Simulation summary

Q: What does DFT (PBE) give for tetragonal ordered TiPtSi0.5Ge0.5 in P-4m2 ((001)-plane biaxial strain: -0.8%)?
A: The out-of-plane strain normal to (001) is 0.994 %.

Q: What does LAK give for orthorhombic TiMo3Se8 in Imm2?
A: The electronic density of states near the Fermi level (within about 0.4 eV) is 0.308 states/eV per atom.

Task: estimate the SevenNet-l3i5 (machine-learned potential) result for monoclinic ordered PtGe0.125Si0.875 in Pm ([001] axis strained uniaxially by -1%).
Answer: strain energy E_s 0.546 meV atom⁻¹ and axial stress under uniaxial loading (tensile positive) -1.113 GPa

Task: estimate the DFT (PBEsol) result for rhombohedral Nb5CN4 in R-3m.
Answer: formation enthalpy -1.07 eV atom⁻¹

Q: What does DFT-LDA give for Pb3ZrTi2O9 in P4mm (remark: doubtful: it includes the strain energy of another functional's geometry)?
A: The formation enthalpy is -2.67 eV atom⁻¹.

Task: estimate the DFT-LDA result for tetragonal KNa2BN2 in I4/mmm.
Answer: density 2.391 g/cc, avg. NN distance r_NN 1.949 angstrom, cell length a 4.102 angstrom, c-axis lattice parameter 10.23 angstrom and mean distance between the sodium site and the 4 closest atoms 2.384 angstrom
Experiment gives KNa2BN2 (I4/mmm) a = 4.236, c = 10.301 Å (X-ray powder diffraction).

Q: What does DFT (PBEsol) give for a two-dimensional (2D) nanosheet of ordered GaSe0.75S0.25?
A: The formation enthalpy is -0.57 eV atom⁻¹.

Task: estimate the DFT (PBE) result for face-centered cubic lithium.
Answer: mean atomic volume 20.1 A^3/atom
In the lab, it shows a volume of 21.35 Å³/atom (diffraction).

Task: estimate the PET-OMAD-S (machine-learned potential) result for cubic RhSb3 (rhodium triantimonide) in Im-3.
Answer: mean atomic volume 24.8 A^3/atom
When RhSb3 (Im-3) is measured, the volume is 24.59 Å³/atom (diffraction).

Q: What does DFT-LDA give for rock-salt calcium selenide?
A: The theoretical band gap is 1.70 eV.
When CaSe (Fm-3m) is measured, the band gap is 3.85 eV (NaCl structure, 2 K, indirect, X-Gamma).

Q: What does DFT (PBEsol) give for Ge3Si5C5Sn3 in R3m (+4.5% biaxial strain in the (0001) plane, other dimensions held)?
A: The electronic density of states near the Fermi level (within about 0.4 eV) is 0.097 states/eV per atom.

Q: What does DFT (PBEsol) give for monoclinic ZnIn2S4 (zinc indium sulfide) in C2?
A: The mean atomic volume is 23.3 A^3/atom.
In the lab, ZnIn2S4 (R3m) shows a volume of 22.90 Å³/atom (diffraction).